Calculated properties

Task: estimate the TM result for CsKMnCl4Br2 (I-4m2).
Answer: largest spin moment on one atom 2.885 μB

Task: estimate the HSE03 result for RaMnSbF (100) (P4/nmm) (9.0 Å film) (remark: not the ground state).
Answer: largest spin moment on one atom 4.063 μB

Task: estimate the r2SCAN result for neutral Va$_\text{O}$ (site 1 of 5) in Ca$_{2}$CrPO$_{7}$ (Cm) (33-atom cell) (remark: doubtful: differences from other cells or methods may come from unequal k-meshes, smearings or other settings).
Answer: largest spin moment on one atom 1.846 μB

Task: estimate the HSE06 result for Cd$_\text{Na}$ in NaMgSb (sodium magnesium antimonide) (P4/nmm) (6.25% Cd).
Answer: largest spin moment on one atom 0.181 μB

Task: estimate the HSEsol result for a (001) slab of VAlF$_{5}$ (vanadium aluminum fluoride) (Immm) (7.6 Å film).
Answer: largest spin moment on one atom 2.371 μB

Q: What does r2SCAN+rVV10 give for Na$_{15}$PbLi$_{16}$S$_{16}$ (sodium lead lithium sulfide) (I4mm)?
A: The largest spin moment on one atom is 0.312 μB.

Q: What does LDA give for SrReF$_{6}$ (strontium rhenium fluoride) (Fm$\bar{3}$m)?
A: The largest spin moment on one atom is 2.194 μB.

Q: What does HISS give for a (110) slab of CsFe$_{2}$Se$_{3}$ (cesium iron selenide) (Cmcm) (22.1 Å film)?
A: The largest spin moment on one atom is 3.198 μB.

Task: estimate the r2SCAN+rVV10 result for Sr$_{2}$RuTlO$_{6}$ (strontium ruthenium thallium oxide) (C2/m) (remark: not the ground state).
Answer: largest spin moment on one atom 1.788 μB

Q: What does PBEsol0 give for Fe$_\text{In}$ in In$_{2}$BP$_{3}$ (I$\bar{4}$m2) (1 in 10)?
A: The largest spin moment on one atom is 1.794 μB.

Q: What does PBEsol give for LiErS$_{2}$ (lithium erbium sulfide) (R$\bar{3}$m)?
A: The largest spin moment on one atom is 2.761 μB.

Task: estimate the r2SCAN result for Cu$_{3}$P$_{2}$O$_{8}$ (R3) (remark: not the ground state).
Answer: largest spin moment on one atom 0.700 μB
In experiments on Cu3P2O8 (P-1), the ordered moment is 0.68 μB (for Cu).

Task: estimate the HISS result for Cr$_{4}$AgZnTe$_{5}$Se$_{3}$ (Cm).
Answer: largest spin moment on one atom 3.344 μB

Q: What does N12 give for La$_{2}$ZnVO$_{6}$ (lanthanum zinc vanadium oxide) (R$\bar{3}$)?
A: The largest spin moment on one atom is 0.881 μB.

Task: estimate the PBEsol result for a (110) slab of Rb$_{3}$CrH$_{6}$ (rubidium chromium hydride) (Fm$\bar{3}$m) (12.3 Å film).
Answer: largest spin moment on one atom 2.241 μB

Q: What does r2SCAN+rVV10 give for Sr$_{3}$CuPtO$_{6}$ (strontium copper platinum oxide) (C2/c) (remark: not the ground state)?
A: The largest spin moment on one atom is 0.634 μB.

Q: What does r2SCAN give for a (10$\bar{1}$0) slab of CsVI$_{3}$ (cesium vanadium iodide) (P6$_{3}$/mmc) (13.8 Å film) (remark: not the ground state)?
A: The largest spin moment on one atom is 2.790 μB.

Q: What does rev-vdW-DF2 give for Ru substituting for Pd in delafossite PdCoO2 (R-3m) (1 in 7) (remark: doubtful: differences from other cells or methods may come from unequal k-meshes, smearings or other settings)?
A: The largest spin moment on one atom is 0.738 μB.

Task: estimate the DD-r2SCANH result for Cu$_\text{Pd}$ in Fr$_{2}$PdBr$_{6}$ (francium palladium bromide) (Fm$\bar{3}$m) (1 in 4).
Answer: largest spin moment on one atom 0.702 μB

Task: estimate the HISS result for Nb$_\text{Al}$ (site 3 of 3) in Al$_{4}$CO$_{4}$ (Cmc2$_{1}$) (4.17% Nb) (remark: doubtful: differences from other cells or methods may come from unequal k-meshes, smearings or other settings).
Answer: largest spin moment on one atom 0.945 μB

Task: estimate the PBEsol result for Mn$_{2}$Ti$_{3}$O$_{8}$ (manganese titanium oxide) (C2/m) (remark: not the ground state).
Answer: largest spin moment on one atom 3.966 μB

Task: estimate the WC result for a (001) film of CeSbTe (about 9 Å thick, with Se for the outermost Te).
Answer: largest spin moment on one atom 0.661 μB

Q: What does HSE12 give for M-type terbium orthotantalate(010) (5.5 Å thick)?
A: The largest spin moment on one atom is 5.888 μB.

Task: estimate the LDA result for neutral Va$_\text{S}$ in a sheet of Hf$_{3}$S$_{2}$SeTe$_{3}$ (36-atom cell).
Answer: largest spin moment on one atom 0.000 μB

Q: What does r2SCAN give for neutral Sn$_\text{Se}$ (next to 3 Ca, 1 Mn and 2 Sn) in Ca$_{2}$MnSnSe$_{4}$ (calcium manganese tin selenide) (P2/m) (32-atom cell)?
A: The largest spin moment on one atom is 4.632 μB.

Q: What does r2SCAN+rVV10 give for a (110) slab of BaSr$_{2}$CrF$_{8}$ (barium strontium chromium fluoride) (P$\bar{1}$) (10.6 Å film)?
A: The largest spin moment on one atom is 3.274 μB.

Q: What does LDA give for RbMnCl$_{3}$ (rubidium manganese chloride) (P4/mbm) (remark: not the ground state)?
A: The largest spin moment on one atom is 4.436 μB.
In the lab, RbMnCl3 (phase not stated) shows an ordered moment of 4.2 μB (for Mn, 4.2 K, from (102) magnetic line, neutron diffraction).

Task: estimate the HISS result for Ni$_\text{Co}$ in Co$_{3}$CuS$_{8}$ (cobalt copper sulfide) (R$\bar{3}$) (1 in 6).
Answer: largest spin moment on one atom 1.448 μB

Task: estimate the PBEsol result for a (100) slab of TlCuBiCl$_{6}$ (thallium copper bismuth chloride) (C2) (13.8 Å film).
Answer: largest spin moment on one atom 0.498 μB

Q: What does PBEsol+SOC give for a (001) film of In$_{2}$HfO$_{5}$ (indium hafnium oxide) (about 11 Å thick (on the ordered crystal's own axes), with V for the outermost In)?
A: The largest spin moment on one atom is 1.750 μB and the largest orbital moment on one atom, in size is 0.067 μB.

Task: estimate the PBEsol result for Cu$_{2}$MnSiS$_{4}$ (I$\bar{4}$2m).
Answer: largest spin moment on one atom 4.065 μB
In experiments on Cu2MnSiS4 (Pmn21), the ordered moment is 4.1 μB (for Mn, 2 K, neutron powder diffraction).

Q: What does HISS give for CsRbNp2Cu2S6 (Amm2)?
A: The largest spin moment on one atom is 2.898 μB.